olivine MgLiPO4
functional: RPBE
electronic permittivity: 2.65

CrCl3 (space group C2/m), on the r2SCAN+U+rVV10 structure
functional: B3LYP
calculated band gap: 4.1 eV
experiment: optical gap = 3.1 eV (monoclinic layered, optical transmission)

WCl4 (space group C2/m, #12)
functional: RPBE
magnetic moment: 0.0 μB per atom

rutile NiF2 (space group P42/mnm)
functional: r²SCAN
remark: in its own antiferromagnetic order
magnetic moment: 0.0 μB per atom

B1 PbSe
functional: HSE06+D3
static dielectric constant: 130
experiment: static permittivity = 210 (298 K)

skutterudite Fe4CeP12
functional: LDA
magnetic moment: 0.0 μB per atom

Al2Fe3Si4 (space group Cmcm, #63)
functional: MS2
formation energy: -0.2 eV per atom

Fe2Ge3 (space group P-4c2, #116)
functional: r2SCAN+rVV10
lattice constant a: 5.547 Å
lattice constant c: 8.983 Å
experiment: a = 5.585, c = 8.94 Å

argyrodite (Ag8GeS6)
functional: revPBE+D3
volume: 19 Å³ per atom
experiment: volume = 19.99 Å³/atom (diffraction)

GaVNi2 (space group Fm-3m, #225)
functional: revTPSS
spin moment of Ni: 0.00 μB
spin moment of V: 0.00 μB

rocksalt LiBr (space group Fm-3m, #225)
functional: revPBE+D3
remark: of the electrons alone, at long wavelengths
refractive index: 1.88
birefringence: 0.000
experiment: refractive index = 1.784 (NaCl type, at 589 nm, 291 K)

W3Eu2O12 (space group C2/c, #15)
functional: BLYP
formation energy: -2.6 eV per atom

In4Ba5Te4S7 (space group Imm2, #44)
functional: AM05
lattice constant a: 4.370 Å
lattice constant b: 39.091 Å
lattice constant c: 7.362 Å
experiment: a = 4.376, b = 39.11, c = 7.345 Å (293 K, diffraction, on the paper's own axes)

columbite-type Nb2NiO6
functional: PBE+U
lattice constant a: 14.239 Å
lattice constant b: 5.786 Å
lattice constant c: 5.068 Å
experiment: a = 14.023, b = 5.677, c = 5.018 Å (columbite, orthorhombic, 300 K, Pbcn setting, powder XRD, on the paper's own axes)

yttrium gallium garnet (Ga5Y3O12)
functional: RPBE
static dielectric constant: 16
experiment: static permittivity = 11.56 (ceramic, sintered at 1500 C)

Gd5Si3 (space group P6_3/mcm, #193)
functional: revPBE+D3
formation energy: -0.7 eV per atom

iridarsenite (IrAs2) (space group P2_1/c, #14)
functional: HSE06+D3
formation energy: -0.7 eV per atom

cassiterite (SnO2), with r2SCAN cell and atomic positions
functional: LAK
calculated band gap: 2.2 eV
experiment: band gap = 3.6 eV (n-type)

OsCa3LiO6 (space group R-3c, #167)
functional: PBE
lattice constant a: 9.332 Å
lattice constant c: 10.824 Å
experiment: a = 9.274, c = 10.78 Å (290 K, diffraction)

CsCl-type CsBr
functional: LAK
bulk modulus: 19 GPa
experiment: bulk modulus = 15.93 GPa (CsCl structure, 298 K, from single-crystal elastic constants)

EuLi2GeS4 (space group I-42m, #121)
functional: LAK
spin moment of Eu: 6.89 μB

MnTbO3 (space group Pnma, #62)
functional: PBEsol
volume: 11 Å³ per atom
experiment: volume = 11.49 Å³/atom (diffraction)

Cs2AgSbCl6 double perovskite (space group Fm-3m)
functional: MS2
volume: 31 Å³ per atom
experiment: volume = 30.32 Å³/atom (213 K, diffraction)

Ca3ZrSi2O9 (space group P21/c)
functional: r²SCAN
cohesive energy: 6.52 eV per atom

Nb2K4S11 (space group Pca2_1, #29)
functional: vdW-DF-cx
volume: 26 Å³ per atom
experiment: volume = 25.87 Å³/atom (293 K, diffraction)

AgCs2F4 (space group Cmce, #64)
functional: r2SCAN0
calculated least direct gap: 4.35 eV

perovskite CoKF3
functional: r²SCAN
spin moment of Co: 2.58 μB
experiment: ordered moment = 3.3 μB (perovskite, for Co)

SnGa2GeS6 (space group Fdd2, #43)
functional: r2SCANh
volume: 24 Å³ per atom
experiment: volume = 23.79 Å³/atom (298 K, diffraction)

cristobalite-type BPO4 (space group I-4)
functional: HSEsol
formation energy: -2.5 eV per atom

colquiriite AlCaLiF6
functional: optB86b-vdW
lattice constant a: 5.025 Å
lattice constant c: 9.635 Å
experiment: a = 5.007, c = 9.642 Å (diffraction)

CuSe3Br (space group Pmna, #53)
functional: r2SCAN, Reuss's bound, as under hydrostatic pressure
bulk modulus: 15 GPa

CdI2-type FeI2
functional: optB86b-vdW
lattice constant a: 3.958 Å
lattice constant c: 6.651 Å
experiment: a = 4.04, c = 6.75 Å (CdI2 type)